DFT results

[r2SCAN+D3(BJ)] ZnZrO3 (C2/m): m_e* = 0.48 m₀
[PET-MAD-S 1.6+D3(BJ) (machine-learned potential)] Al3As2P (I-4m2): cell volume per atom = 22 Å^3/atom
[PW91] rhombohedral ordered Ti₀.₅Zr₀.₅N (R-3m, rhombohedral), V(Ti)⁰, 28-atom supercell, referenced to the pure elements (remark: doubtful: it includes the strain energy of another functional's geometry): ΔE_f = 3.1 eV
[GGA-PBEsol] (110)-oriented zinc-blende ZnS surface (F-43m, cubic), film 5.7 angstroms in thickness: CBM depth below vacuum = 3.7 eV; vs lab value: electron affinity 3.8 eV ((110) face, photoemission ionisation energy minus band gap)